Relaxed structures from a DFT study of interstitial Mn in AlF3 (R-3c)

They can include metastable forms and reference structures, such as a clean host or a free molecule. Learned potentials proposed many of the starting structures, and made any amorphous part.

A periodic cell (Al16F48Mn, charge +1, net moment 6 μB), relaxed in HSE06:
65
Lattice="-4.884 -8.4593 0 -9.768 0 0 -4.884 -2.8198 -8.323" pbc="T T T"
Al -19.522 -11.271 -8.316
Al -14.668 -11.271 -8.315
Al -17.094 -7.067 -8.314
Al -12.211 -7.05 -8.283
F -14.22 -9.87 -7.292
F -9.341 -9.87 -7.292
F -16.094 -8.141 -7.295
F -11.19 -8.112 -7.297
F -13.652 -7.399 -7.305
F -8.764 -7.39 -7.3
F -6.916 -5.658 -7.271
F -11.8 -5.622 -7.313
F -13.647 -3.89 -7.287
F -8.768 -3.881 -7.282
F -6.306 -3.169 -7.29
F -11.21 -3.139 -7.292
Al -14.668 -8.467 -6.271
Al -9.754 -8.467 -6.271
Al -12.21 -4.212 -6.272
Al -7.328 -4.229 -6.303
F -15.654 -9.534 -5.218
F -10.786 -9.5 -5.236
F -13.231 -8.764 -5.228
F -8.332 -8.799 -5.228
F -15.054 -7.052 -5.242
F -10.198 -7.073 -5.231
F -13.19 -5.307 -5.233
F -8.377 -5.27 -5.212
F -10.794 -4.594 -5.247
F -5.894 -4.613 -5.213
F -12.632 -2.826 -5.213
F -7.704 -2.788 -5.229
Al -17.094 -9.868 -4.205
Al -12.216 -9.77 -4.206
Al -14.563 -5.686 -4.205
Al -9.852 -5.692 -4.203
F -6.917 -8.488 -3.136
F -11.802 -8.432 -3.125
F -13.608 -6.723 -3.136
F -8.748 -6.686 -3.126
F -6.215 -6.147 -3.127
F -11.231 -6.014 -3.144
F -9.562 -4.231 -3.13
Mn -7.324 -4.23 -3.131
F -4.483 -4.23 -3.131
F -11.23 -2.447 -3.121
F -6.214 -2.313 -3.137
F -8.749 -1.775 -3.138
F -3.84 -1.737 -3.128
Al -12.21 -7.05 -2.059
Al -7.332 -7.149 -2.058
Al -9.852 -2.767 -2.06
Al -4.795 -2.772 -2.059
F -12.632 -5.631 -1.052
F -8.377 -3.188 -1.051
F -8.347 -8.153 -1.034
F -13.216 -8.117 -1.034
F -10.77 -7.382 -1.044
F -5.903 -7.418 -1.026
F -7.704 -5.669 -1.037
F -10.793 -3.863 -1.015
F -5.894 -3.845 -1.049
F -3.422 -3.15 -1.03
F -10.197 -1.384 -1.035
F -5.286 -1.405 -1.023

A periodic cell (Al16F48Mn, charge +1, net moment 4 μB), relaxed in HSE06:
65
Lattice="-4.884 -8.4593 0 -9.768 0 0 -4.884 -2.8198 -8.323" pbc="T T T"
Al -19.514 -11.27 -8.321
Al -14.667 -11.275 -8.321
Al -17.093 -7.061 -8.315
Al -12.218 -7.07 -8.292
F -14.239 -9.87 -7.292
F -9.329 -9.871 -7.291
F -16.091 -8.127 -7.292
F -11.174 -8.107 -7.295
F -13.653 -7.388 -7.289
F -8.757 -7.387 -7.294
F -11.803 -5.634 -7.315
F -6.923 -5.647 -7.265
F -13.64 -3.894 -7.294
F -8.771 -3.896 -7.297
F -11.207 -3.153 -7.295
F -6.291 -3.177 -7.297
Al -14.667 -8.463 -6.265
Al -9.745 -8.468 -6.266
Al -12.208 -4.218 -6.27
Al -7.334 -4.205 -6.294
F -7.738 -2.725 -5.319
F -15.656 -9.523 -5.209
F -10.772 -9.502 -5.226
F -13.239 -8.753 -5.213
F -8.329 -8.796 -5.217
F -10.177 -7.065 -5.224
F -15.07 -7.043 -5.232
F -13.206 -5.29 -5.226
F -8.357 -5.229 -5.17
F -10.791 -4.587 -5.227
F -5.935 -4.597 -5.165
F -12.624 -2.822 -5.216
Al -17.091 -9.866 -4.195
Al -12.217 -9.796 -4.222
Al -14.582 -5.68 -4.2
Al -9.834 -5.683 -4.199
F -6.92 -8.477 -3.125
F -11.803 -8.448 -3.133
F -13.614 -6.711 -3.132
F -8.723 -6.649 -3.125
F -6.25 -6.09 -3.123
F -11.208 -5.998 -3.131
F -9.455 -4.233 -3.125
Mn -7.322 -4.233 -3.137
F -4.52 -4.233 -3.129
F -11.208 -2.465 -3.135
F -6.251 -2.377 -3.147
F -8.723 -1.816 -3.141
F -3.849 -1.753 -3.134
Al -12.206 -7.053 -2.068
Al -9.834 -2.775 -2.062
Al -4.816 -2.781 -2.064
Al -7.332 -7.123 -2.043
F -10.773 -7.393 -1.052
F -5.936 -3.857 -1.095
F -8.362 -3.223 -1.084
F -8.353 -8.161 -1.045
F -13.214 -8.121 -1.046
F -5.89 -7.409 -1.034
F -7.74 -5.722 -0.959
F -12.624 -5.636 -1.049
F -10.793 -3.868 -1.032
F -3.441 -3.168 -1.035
F -10.179 -1.387 -1.046
F -5.301 -1.411 -1.037

A periodic cell (Al16F48Mn, net moment 5 μB), relaxed in HSE06 with forces of up to 0.14 eV/Å left:
65
Lattice="-4.884 -8.4593 0 -9.768 0 0 -4.884 -2.8198 -8.323" pbc="T T T"
Al -14.645 -11.266 -8.3
Al -12.217 -7.039 -8.289
F -9.367 -9.796 -7.357
F -11.814 -5.578 -7.393
F -14.209 -9.841 -7.267
F -16.074 -8.101 -7.293
F -11.199 -8.07 -7.275
F -8.745 -7.356 -7.319
F -13.66 -7.328 -7.272
F -6.843 -5.623 -7.315
F -8.716 -3.864 -7.311
F -13.561 -3.747 -7.292
F -11.127 -3.141 -7.229
F -6.252 -3.149 -7.194
Al -9.761 -8.446 -6.287
Al -7.314 -4.23 -6.298
Al -14.654 -8.437 -6.249
Al -12.142 -4.212 -6.231
F -8.315 -8.827 -5.314
F -10.192 -7.059 -5.286
F -13.271 -5.271 -5.333
F -8.361 -5.295 -5.335
F -15.639 -9.512 -5.204
F -10.775 -9.525 -5.222
F -13.202 -8.767 -5.225
F -15.058 -7.037 -5.196
F -10.819 -4.705 -5.206
F -12.567 -2.822 -5.158
F -5.975 -4.593 -5.084
F -7.739 -2.834 -5.141
Al -12.207 -9.794 -4.179
Al -7.341 -9.817 -4.198
Al -14.523 -5.649 -4.18
Al -9.604 -5.972 -3.996
F -9.51 -3.94 -3.289
F -6.929 -8.363 -3.239
F -13.441 -6.68 -3.243
F -4.379 -4.161 -3.171
F -3.905 -1.715 -3.166
F -11.744 -8.468 -3.098
F -9.278 -7.61 -3.132
Mn -7.501 -4.53 -3.133
F -6.339 -2.518 -3.131
F -8.741 -1.641 -3.092
F -11.107 -5.952 -3.025
F -5.987 -5.976 -2.977
F -11.277 -2.289 -3.018
Al -7.697 -7.072 -2.267
Al -12.158 -7.036 -2.065
Al -4.821 -2.779 -2.084
Al -9.841 -2.712 -2.084
F -8.317 -3.242 -1.181
F -13.253 -8.066 -1.104
F -5.99 -7.493 -1.059
F -12.628 -5.611 -1.058
F -10.776 -3.87 -1.067
F -5.911 -3.889 -1.122
F -8.343 -8.126 -0.977
F -10.813 -7.384 -0.95
F -3.434 -3.127 -1.039
F -5.304 -1.405 -1.042
F -7.731 -5.66 -0.928
F -10.138 -1.44 -0.929
Al -4.903 -8.391 -0.032
Al -12.19 -4.22 -0.014

A periodic cell (Al16F48Mn, charge -3, net moment 4 μB), relaxed in HSE06 with forces of up to 0.29 eV/Å left:
65
Lattice="-4.884 -8.4593 0 -9.768 0 0 -4.884 -2.8198 -8.323" pbc="T T T"
Al -16.988 -7.066 -8.306
Al -12.222 -7.079 -8.258
Al -4.906 -2.864 -8.267
Al -9.889 -2.795 -8.236
F -9.763 -5.802 -7.49
F -6.662 -5.763 -7.364
F -11.419 -3.139 -7.369
F -15.97 -8.209 -7.329
F -11.125 -8.149 -7.344
F -13.701 -3.956 -7.296
F -6.374 -3.309 -7.34
F -9.397 -9.939 -7.171
F -14.266 -9.849 -7.204
F -8.476 -7.683 -7.167
F -13.614 -7.456 -7.195
F -12.046 -5.682 -7.178
F -9.008 -3.674 -7.041
Al -14.657 -8.464 -6.165
Al -9.729 -8.455 -6.182
Al -12.326 -4.225 -6.193
Al -9.274 -5.273 -5.958
Al -6.529 -4.049 -5.7
F -10.139 -6.979 -5.381
F -10.807 -4.488 -5.376
F -5.172 -3.082 -5.271
F -12.536 -2.789 -5.174
F -15.673 -9.525 -5.128
F -10.845 -9.262 -5.084
F -13.259 -8.73 -5.085
F -15.118 -7.119 -5.14
F -13.281 -5.241 -5.109
F -7.65 -2.608 -5.131
F -8.353 -8.856 -5.041
Mn -7.759 -5.317 -4.168
Al -5.03 -5.567 -4.101
Al -12.189 -1.454 -4.065
Al -12.195 -9.758 -4.047
F -13.683 -6.709 -3.122
F -11.125 -2.558 -3.131
F -11.794 -8.407 -2.992
F -8.631 -6.888 -2.997
F -11.298 -5.882 -3.041
F -9.017 -4.097 -3.024
F -6.298 -2.372 -3.009
F -3.827 -1.817 -3.029
F -8.737 -1.642 -3.009
F -6.852 -8.623 -2.916
F -4.448 -4.263 -2.933
F -6.208 -6.221 -2.754
Al -12.215 -6.917 -2.105
Al -9.706 -2.864 -2.065
Al -4.872 -2.833 -1.978
Al -7.386 -7.196 -1.885
F -10.727 -3.992 -1.124
F -6.026 -3.892 -1.092
F -13.291 -8.043 -1.001
F -10.808 -7.35 -0.975
F -12.688 -5.629 -0.97
F -3.379 -3.186 -1.029
F -10.181 -1.437 -1.048
F -5.307 -1.368 -1.03
F -8.371 -8.213 -0.85
F -7.814 -5.691 -0.917
F -8.369 -3.138 -0.89
F -5.989 -7.448 -0.818

A periodic cell (Al16F48Mn, charge +4, net moment 3 μB), relaxed in DD-RSH-CAM with forces of up to 0.12 eV/Å left:
65
Lattice="-4.884 -8.4593 0 -9.768 0 0 -4.884 -2.8198 -8.323" pbc="T T T"
F -8.956 -7.125 -7.367
F -11.465 -5.607 -7.367
F -8.898 -4.193 -7.366
F -14.255 -9.883 -7.275
F -9.467 -9.817 -7.311
F -16.09 -8.1 -7.275
F -13.628 -7.402 -7.276
F -13.542 -3.819 -7.31
F -6.311 -3.29 -7.312
F -11.249 -8.092 -7.13
F -6.914 -5.695 -7.129
F -11.158 -3.137 -7.13
Al -14.657 -8.461 -6.286
Al -9.733 -8.412 -6.291
Al -12.192 -4.29 -6.291
Al -7.394 -4.222 -6.291
F -8.295 -8.846 -5.332
F -13.287 -5.318 -5.332
F -7.736 -2.758 -5.333
F -15.667 -9.514 -5.247
F -13.239 -8.809 -5.248
F -15.064 -7.058 -5.248
F -10.06 -7.11 -5.165
F -8.356 -5.155 -5.163
F -10.901 -4.657 -5.164
F -10.568 -9.851 -5.089
F -5.729 -4.224 -5.089
F -13.021 -2.848 -5.088
Al -12.401 -9.847 -4.171
Al -16.986 -9.722 -4.17
Al -14.584 -5.814 -4.17
Mn -4.89 -2.818 -4.188
Al -9.773 -5.641 -4.109
F -4.362 -4.185 -3.269
F -6.336 -2.598 -3.267
F -3.972 -1.681 -3.267
F -11.868 -8.552 -3.141
F -6.98 -8.395 -3.145
F -13.554 -6.685 -3.145
F -8.678 -6.602 -3.118
F -11.154 -6.11 -3.12
F -6.206 -6 -3.142
F -9.49 -4.213 -3.117
F -11.247 -2.373 -3.141
F -8.787 -1.846 -3.147
Al -7.337 -7.05 -2.072
Al -12.211 -7.047 -2.072
Al -9.771 -2.827 -2.072
F -8.442 -8.1 -1.04
F -13.274 -8.006 -1.048
F -5.973 -7.49 -1.049
F -10.871 -7.405 -1.017
F -7.696 -5.71 -1.018
F -12.568 -5.563 -1.041
F -10.751 -3.807 -1.016
F -8.308 -3.259 -1.041
F -10.07 -1.425 -1.049
F -5.857 -3.977 -0.86
F -3.404 -3.082 -0.86
F -5.406 -1.405 -0.86
Al -14.657 -8.461 -0.053
Al -9.854 -8.342 -0.021
Al -7.393 -4.361 -0.022
Al -12.072 -4.221 -0.021
Al -4.889 -2.821 -0.042

A periodic cell (Al16F48Mn, charge +1, net moment 4 μB), relaxed in DD-RSH-CAM with forces of up to 0.11 eV/Å left:
65
Lattice="-4.884 -8.4593 0 -9.768 0 0 -4.884 -2.8198 -8.323" pbc="T T T"
Al -17.095 -7.06 -8.319
Al -12.214 -7.07 -8.292
F -14.357 -9.87 -7.292
F -9.485 -9.871 -7.291
F -16.024 -8.013 -7.292
F -11.119 -7.978 -7.27
F -13.59 -7.49 -7.286
F -8.693 -7.508 -7.301
F -7.055 -5.653 -7.26
F -11.94 -5.629 -7.322
F -13.576 -3.773 -7.287
F -8.705 -3.79 -7.303
F -11.14 -3.267 -7.296
F -6.234 -3.303 -7.318
Al -14.665 -8.461 -6.261
Al -9.746 -8.464 -6.261
Al -12.211 -4.219 -6.267
Al -7.33 -4.208 -6.294
F -7.594 -2.739 -5.314
F -15.717 -9.411 -5.203
F -10.83 -9.378 -5.205
F -13.296 -8.869 -5.208
F -8.39 -8.917 -5.224
F -10.013 -7.053 -5.214
F -14.952 -7.039 -5.223
F -13.287 -5.175 -5.221
F -8.409 -5.102 -5.154
F -10.857 -4.709 -5.233
F -6.001 -4.68 -5.16
F -12.484 -2.824 -5.209
Al -17.092 -9.865 -4.19
Al -12.213 -9.815 -4.214
Al -14.607 -5.666 -4.19
Al -9.819 -5.667 -4.191
F -6.224 -2.334 -3.153
F -8.661 -1.942 -3.158
F -11.944 -8.465 -3.122
F -7.06 -8.456 -3.139
F -13.564 -6.591 -3.129
F -8.66 -6.518 -3.107
F -11.139 -6.12 -3.141
F -6.225 -6.127 -3.112
F -9.549 -4.231 -3.13
Mn -7.342 -4.229 -3.131
F -4.645 -4.231 -3.13
F -11.139 -2.341 -3.123
F -3.797 -1.87 -3.136
Al -12.208 -7.053 -2.073
Al -9.819 -2.792 -2.073
Al -4.838 -2.792 -2.073
Al -7.328 -7.104 -2.049
F -8.412 -8.048 -1.054
F -10.833 -7.505 -1.059
F -5.947 -7.538 -1.057
F -12.484 -5.632 -1.057
F -6 -3.777 -1.101
F -8.408 -3.356 -1.109
F -10.013 -1.404 -1.052
F -13.273 -7.999 -1.038
F -7.594 -5.718 -0.952
F -10.856 -3.748 -1.028
F -3.518 -3.281 -1.041
F -5.184 -1.417 -1.044
Al -14.63 -8.454 -0.003
Al -9.781 -8.457 -0.003

A periodic cell (Al16F48Mn, charge +1, net moment 6 μB), relaxed in DD-RSH-CAM with forces of up to 0.16 eV/Å left:
65
Lattice="-4.884 -8.4593 0 -9.768 0 0 -4.884 -2.8198 -8.323" pbc="T T T"
Al -19.521 -11.273 -8.321
Al -14.666 -11.271 -8.321
Al -17.096 -7.066 -8.318
Al -12.211 -7.049 -8.275
F -14.343 -9.87 -7.292
F -9.494 -9.871 -7.291
F -16.023 -8.025 -7.297
F -11.128 -7.99 -7.279
F -13.584 -7.508 -7.293
F -8.697 -7.513 -7.304
F -7.05 -5.662 -7.271
F -11.934 -5.619 -7.312
F -13.581 -3.769 -7.284
F -8.699 -3.773 -7.295
F -11.14 -3.256 -7.291
F -6.244 -3.292 -7.309
Al -14.666 -8.467 -6.266
Al -9.754 -8.465 -6.266
Al -12.212 -4.213 -6.268
Al -7.327 -4.23 -6.311
F -15.719 -9.421 -5.216
F -10.846 -9.379 -5.223
F -13.294 -8.886 -5.22
F -8.397 -8.922 -5.232
F -14.935 -7.052 -5.235
F -10.039 -7.063 -5.222
F -13.271 -5.187 -5.229
F -8.438 -5.145 -5.211
F -10.864 -4.71 -5.244
F -5.963 -4.713 -5.216
F -12.494 -2.827 -5.209
F -7.572 -2.789 -5.239
Al -17.093 -9.868 -4.2
Al -12.209 -9.782 -4.201
Al -14.578 -5.684 -4.201
Al -9.845 -5.678 -4.199
F -7.062 -8.473 -3.147
F -11.946 -8.447 -3.114
F -13.547 -6.598 -3.133
F -8.681 -6.562 -3.119
F -6.176 -6.211 -3.123
F -11.151 -6.137 -3.144
F -9.655 -4.231 -3.13
Mn -7.325 -4.229 -3.131
F -4.612 -4.23 -3.13
F -11.151 -2.325 -3.121
F -6.175 -2.249 -3.142
F -8.682 -1.899 -3.146
F -3.779 -1.863 -3.131
Al -12.21 -7.05 -2.063
Al -7.325 -7.136 -2.063
Al -9.845 -2.781 -2.064
Al -4.81 -2.775 -2.062
F -12.493 -5.629 -1.058
F -8.438 -3.312 -1.051
F -13.28 -7.994 -1.03
F -8.411 -8.03 -1.042
F -10.835 -7.495 -1.046
F -5.963 -7.538 -1.038
F -7.573 -5.668 -1.027
F -10.863 -3.747 -1.017
F -5.963 -3.744 -1.047
F -3.503 -3.269 -1.032
F -10.038 -1.394 -1.045
F -5.167 -1.404 -1.031

A periodic cell (Al16F48Mn, net moment 5 μB), relaxed in DD-RSH-CAM with forces of up to 0.15 eV/Å left:
65
Lattice="-4.884 -8.4593 0 -9.768 0 0 -4.884 -2.8198 -8.323" pbc="T T T"
Al -14.649 -11.262 -8.299
Al -12.211 -7.048 -8.294
F -9.512 -9.788 -7.376
F -11.953 -5.572 -7.403
F -14.332 -9.831 -7.277
F -16.01 -7.99 -7.292
F -11.136 -7.941 -7.261
F -8.676 -7.457 -7.309
F -13.598 -7.431 -7.275
F -6.963 -5.622 -7.312
F -8.636 -3.744 -7.324
F -13.484 -3.614 -7.292
F -11.048 -3.262 -7.21
F -6.177 -3.266 -7.183
Al -14.653 -8.435 -6.252
Al -9.755 -8.448 -6.288
Al -7.324 -4.229 -6.294
Al -12.147 -4.215 -6.223
F -8.379 -8.952 -5.317
F -10.052 -7.063 -5.285
F -8.439 -5.171 -5.334
F -13.366 -5.148 -5.338
F -15.7 -9.412 -5.224
F -10.836 -9.434 -5.226
F -13.261 -8.87 -5.225
F -14.941 -7.035 -5.195
F -10.905 -4.827 -5.194
F -6.055 -4.688 -5.063
F -12.446 -2.829 -5.136
F -7.631 -2.842 -5.119
Al -12.205 -9.786 -4.179
Al -7.331 -9.816 -4.198
Al -14.54 -5.645 -4.173
Al -9.58 -5.987 -3.975
F -7.022 -8.351 -3.269
F -9.551 -3.963 -3.274
F -13.397 -6.555 -3.234
F -4.503 -4.15 -3.178
F -11.849 -8.443 -3.12
F -9.292 -7.633 -3.131
Mn -7.476 -4.486 -3.133
F -6.295 -2.442 -3.131
F -3.831 -1.793 -3.144
F -8.671 -1.742 -3.085
F -11.05 -6.027 -2.996
F -5.987 -6.023 -2.992
F -11.191 -2.188 -3.027
Al -7.722 -7.058 -2.288
Al -12.162 -7.027 -2.065
Al -4.815 -2.774 -2.084
Al -9.83 -2.725 -2.09
F -8.359 -3.359 -1.202
F -13.32 -7.965 -1.126
F -6.052 -7.629 -1.071
F -10.833 -3.768 -1.068
F -5.971 -3.799 -1.143
F -8.417 -8.007 -0.978
F -12.512 -5.614 -1.038
F -3.493 -3.23 -1.039
F -5.194 -1.412 -1.037
F -10.889 -7.502 -0.947
F -7.585 -5.665 -0.929
F -9.984 -1.461 -0.923
Al -4.903 -8.398 -0.04
Al -12.189 -4.218 -0.012

A periodic cell (Al16F48Mn, charge -3, net moment 4 μB), relaxed in DD-RSH-CAM with forces of up to 0.12 eV/Å left:
65
Lattice="-4.884 -8.4593 0 -9.768 0 0 -4.884 -2.8198 -8.323" pbc="T T T"
Al -17.02 -7.067 -8.32
Al -12.212 -7.078 -8.256
Al -4.894 -2.861 -8.27
Al -9.895 -2.819 -8.231
F -9.811 -5.792 -7.478
F -11.081 -8.1 -7.375
F -6.78 -5.75 -7.423
F -11.394 -3.24 -7.394
F -15.935 -8.092 -7.32
F -13.664 -3.885 -7.294
F -6.297 -3.34 -7.322
F -14.431 -9.88 -7.164
F -9.461 -9.931 -7.194
F -8.493 -7.723 -7.2
F -13.538 -7.596 -7.202
F -12.123 -5.706 -7.167
F -9.015 -3.679 -7.065
Al -14.668 -8.454 -6.166
Al -9.74 -8.47 -6.209
Al -12.326 -4.23 -6.208
Al -9.3 -5.293 -5.98
Al -6.481 -3.983 -5.673
F -10.102 -7.008 -5.428
F -10.836 -4.555 -5.428
F -5.13 -3.024 -5.277
F -14.971 -7.062 -5.172
F -12.449 -2.785 -5.201
F -15.763 -9.376 -5.112
F -10.905 -9.214 -5.122
F -13.333 -8.84 -5.07
F -13.312 -5.145 -5.097
F -7.578 -2.612 -5.088
F -8.43 -8.931 -5.049
Al -5.003 -5.573 -4.061
Mn -7.768 -5.295 -4.137
Al -2.441 -1.459 -4.076
Al -12.187 -9.747 -4.044
F -11.058 -2.462 -3.156
F -13.612 -6.625 -3.121
F -11.878 -8.401 -3.003
F -8.568 -6.813 -2.956
F -11.23 -5.966 -2.986
F -9.054 -4.091 -2.987
F -6.231 -2.287 -3.024
F -3.777 -1.925 -3.042
F -8.66 -1.711 -2.977
F -6.979 -8.651 -2.889
F -4.516 -4.275 -2.898
F -6.14 -6.369 -2.787
Al -12.205 -6.935 -2.08
Al -9.707 -2.854 -2.051
Al -4.877 -2.831 -1.984
Al -7.361 -7.204 -1.869
F -10.803 -3.903 -1.15
F -6.079 -3.783 -1.09
F -13.334 -7.984 -1.007
F -10.868 -7.446 -0.959
F -12.602 -5.644 -0.962
F -3.463 -3.271 -1.022
F -10.099 -1.423 -1.045
F -5.204 -1.365 -1.048
F -7.681 -5.675 -0.948
F -8.416 -8.092 -0.815
F -6.021 -7.529 -0.812
F -8.435 -3.22 -0.85

A periodic cell (Al16F48Mn, charge +2, atomic moments summing to 4.8 μB), relaxed in r2SCAN:
65
Lattice="-4.884 -8.4593 0 -9.768 0 0 -4.884 -2.8198 -8.323" pbc="T T T"
Al -14.674 -11.273 -8.309
Al -9.753 -11.265 -8.308
Al -17.089 -7.071 -8.309
Al -12.21 -7.049 -8.286
F -14.2 -9.87 -7.294
F -9.316 -9.87 -7.292
F -16.098 -8.147 -7.295
F -11.191 -8.138 -7.336
F -13.66 -7.386 -7.332
F -8.772 -7.364 -7.292
F -6.892 -5.657 -7.251
F -11.778 -5.621 -7.335
F -13.659 -3.916 -7.29
F -8.781 -3.893 -7.252
F -11.218 -3.13 -7.294
F -6.312 -3.141 -7.255
Al -14.672 -8.466 -6.278
Al -9.753 -8.474 -6.278
Al -12.205 -4.208 -6.277
Al -7.327 -4.23 -6.304
F -15.646 -9.539 -5.218
F -10.787 -9.53 -5.234
F -13.226 -8.759 -5.24
F -8.337 -8.781 -5.217
F -10.223 -7.075 -5.241
F -15.068 -7.038 -5.239
F -13.178 -5.314 -5.235
F -10.77 -4.576 -5.239
F -12.648 -2.828 -5.217
F -8.316 -5.252 -5.105
F -5.947 -4.575 -5.103
F -7.716 -2.862 -5.101
Al -17.094 -9.869 -4.218
Al -12.219 -9.747 -4.205
Al -14.542 -5.693 -4.206
Al -9.87 -5.708 -4.207
F -6.889 -8.481 -3.143
F -11.772 -8.436 -3.119
F -13.632 -6.737 -3.119
F -8.738 -6.671 -3.131
F -11.233 -5.977 -3.126
F -6.289 -6.028 -3.132
F -9.401 -4.23 -3.133
Mn -7.326 -4.231 -3.142
F -4.507 -4.23 -3.132
F -11.227 -2.482 -3.143
F -6.29 -2.433 -3.13
F -8.739 -1.782 -3.131
F -3.86 -1.723 -3.137
Al -7.336 -7.169 -2.056
Al -9.868 -2.752 -2.058
Al -4.776 -2.767 -2.055
Al -12.211 -7.049 -2.043
F -7.717 -5.597 -1.161
F -5.945 -3.882 -1.158
F -8.317 -3.208 -1.162
F -8.345 -8.163 -1.027
F -13.219 -8.14 -1.043
F -10.762 -7.377 -1.045
F -5.905 -7.388 -1.026
F -12.649 -5.631 -1.045
F -10.774 -3.882 -1.03
F -3.414 -3.144 -1.022
F -10.221 -1.385 -1.022
F -5.305 -1.419 -1.026

A periodic cell (Al16F48Mn, charge -2, atomic moments summing to 3.1 μB), relaxed in r2SCAN with forces of up to 0.29 eV/Å left:
65
Lattice="-4.884 -8.4593 0 -9.768 0 0 -4.884 -2.8198 -8.323" pbc="T T T"
Al -12.207 -7.07 -8.256
Al -17.034 -7.034 -8.284
Al -14.62 -2.834 -8.316
Al -9.78 -2.797 -8.228
F -11.117 -8.188 -7.328
F -15.993 -8.084 -7.267
F -9.729 -5.685 -7.257
F -6.809 -5.587 -7.346
F -13.62 -3.918 -7.348
F -11.253 -3.16 -7.261
F -6.326 -3.128 -7.348
F -9.288 -9.965 -7.176
F -14.266 -9.819 -7.213
F -13.608 -7.425 -7.215
F -12.006 -5.679 -7.168
F -8.546 -7.623 -7.147
F -8.672 -3.627 -7.112
Al -9.735 -8.55 -6.194
Al -14.635 -8.426 -6.167
Al -12.306 -4.209 -6.193
Al -7.108 -4.195 -6.069
Al -9.497 -5.561 -5.589
F -5.357 -3.977 -5.39
F -10.306 -7.137 -5.291
F -15.065 -7.008 -5.183
F -10.837 -4.46 -5.243
F -12.657 -2.768 -5.175
F -15.672 -9.493 -5.149
F -10.744 -9.534 -5.126
F -13.21 -8.728 -5.126
F -13.21 -5.288 -5.109
F -7.679 -2.655 -5.135
F -8.344 -8.813 -5.047
Al -5.035 -5.458 -4.221
Al -12.187 -9.781 -4.071
Mn -7.811 -5.337 -4.075
Al -2.414 -1.422 -4.066
F -11.76 -8.383 -3.083
F -13.716 -6.629 -3.099
F -11.138 -2.54 -3.135
F -6.787 -8.562 -2.96
F -8.655 -6.901 -2.959
F -11.268 -5.847 -3.034
F -4.513 -4.193 -3.026
F -9.064 -4.104 -3.008
F -6.308 -2.389 -3.007
F -3.824 -1.77 -3.015
F -8.739 -1.635 -3.032
F -6.285 -6.053 -2.826
Al -12.198 -6.913 -2.121
Al -9.713 -2.834 -2.054
Al -4.881 -2.799 -1.981
Al -7.333 -7.165 -1.903
F -13.219 -8.063 -1.043
F -10.781 -7.387 -0.972
F -10.743 -3.895 -1.033
F -5.956 -3.87 -1.019
F -3.437 -3.197 -0.999
F -10.188 -1.403 -1.046
F -5.28 -1.379 -0.976
F -8.288 -8.212 -0.88
F -5.867 -7.366 -0.916
F -7.782 -5.677 -0.92
F -12.654 -5.628 -0.938
F -8.333 -3.115 -0.913
